{"formula": "lanthanum scandium oxide", "sg": "P-6m2", "xc": "HSE", "computed smallest direct gap [eV]": 3.328, "experimental value": "LaScO3 (Pnma): band gap = 6.0 eV (onset of optical conductivity)"}